DFT results

* Heusler Rh2MnGe (space group Fm-3m): SCAN cell volume per atom 13.6 Å3/atom
* γ-CsPbI3: r2SCANh cell volume per atom 48.7 Å3/atom [measured: volume 44.39 Å³/atom (293 K, diffraction)]